1. V3CAs in Cmcm, no. 63, compare: mixture: DFT-PBEsol GGA-PBEsol atomic volume 11.73 Å3/atom, formation energy calculated with the PBEsol functional -0.596 eV per atom [experimental value: volume 12.21 Å³/atom (diffraction)]